First-principles data

Q: What does r2SCAN+rVV10 give for AgTeSe₃ [#12]?
A: The E_form is 0.02 eV/atom.

Q: What does r2SCAN+rVV10 give for K₃MnPu₂Se₆ [#12]?
A: The centre of gravity of the occupied Pu 5f states with respect to the Fermi energy is -1.40 eV, the 4p orbital population per Se atom (occupied states) is 4.8 and the centre of gravity of the occupied Se 4p states with respect to the Fermi energy is -2.48 eV.

Task: estimate the DFT (r2SCAN) result for CrFeAl₂ [#225].
Answer: volume-normalised absorption cross-section of a small spherical particle in water over 400–700 nm 14 μm²/μm³ and volume-normalised absorption cross-section of a small spherical particle in water over 700–1350 nm 9.5 μm²/μm³

Task: estimate the DFT (r2SCAN) result for CeW₂Si₂C [#123].
Answer: E_form -0.45 eV/atom

Q: What does DFT (r2SCAN) give for Sc₂Ir₃Ge [#166]?
A: The 4p orbital population per Ge atom (occupied states) is 2.9 and the centre of gravity of the occupied Ge 4p states with respect to the Fermi energy is -4.80 eV.

Q: What does DFT (r2SCAN) give for FeSb2 [I4/mcm]?
A: The d ln μ/d ln V of the magnetic moment μ is 0.80 and the bulk modulus under hydrostatic loading is 79.5 GPa.
In experiments on FeSb2 (orthorhombic marcasite-type, Pnnm), the bulk modulus is 84 GPa (high-pressure compression experiment).

Task: estimate the DFT (r2SCAN) result for CaRu(PO4)2 [C2/m].
Answer: calculated band-gap energy 0.85 eV

Task: estimate the DFT (r2SCAN) result for Sr₂InSn [#11].
Answer: bare Drude plasma energy 2.13 eV, minimum principal-axis bare plasma energy ħω_p,min 1.08 eV, energy of the lowest plasmon mode 10.69 eV, solar absorptance at zero transmittance 56 %, visible light transmittance of a 10 nm film 28 % and hyperbolic spectral bandwidth Δ(ħω) 0.31 eV

Task: estimate the r2SCAN+rVV10 shifted to the HSE06 gap result for Na(O₂)F₂ [#2].
Answer: direct absorption onset at α = 10 μm⁻¹ 2.00 eV and ideal solar cell efficiency for a 0.5 μm thick absorber with direct absorption only 22.6 %

Q: What does r2SCAN+rVV10 give for Zr2BBr2 [R-3m]?
A: The hyperbolic spectral bandwidth Δ(ħω) is 0.81 eV and the mean imaginary part of the interband dielectric function from 800 to 2500 nm is 1.6.

Task: estimate the DFT (r2SCAN) result for Ca₈CuAu₂ [#8].
Answer: resistivity–mean free path product along the worst axis 28.5 ×10⁻¹⁶ Ω m²

Task: estimate the r2SCAN+rVV10 result for the 197Au Mössbauer spectrum of Fr2TlAuCl6 [Fm-3m].
Answer: Au quadrupole splitting 0.00 mm/s

Task: estimate the r2SCAN+U result for LiVO(PO₄)·2H₂O [#64].
Answer: effective hole mass parallel to b 3.2 m_0 and hole mass along the a-axis 3.3 m_0

Q: What does DFT (r2SCAN) give for Pd₂PtSe₄ [#74]?
A: The ε2 at 0.5 eV excluding the intraband (Drude) term is 22, the ε2 at 0.75 eV excluding the intraband (Drude) term is 32, the ε2 at 1 eV excluding the intraband (Drude) term is 33, the ε2 at 1.25 eV excluding the intraband (Drude) term is 28, the ε2 at 1.5 eV excluding the intraband (Drude) term is 30 and the ε2 at 2 eV excluding the intraband (Drude) term is 21.

Task: estimate the DFT (r2SCAN) result for YbNb(BO3)2 [R-3].
Answer: ε2 at 3 eV excluding the intraband (Drude) term 0.38 and ε2 at 5 eV excluding the intraband (Drude) term 1.7

Q: What does DFT (r2SCAN) give for MgMn₆Sn₆ [#191]?
A: The bulk modulus B is 63 GPa.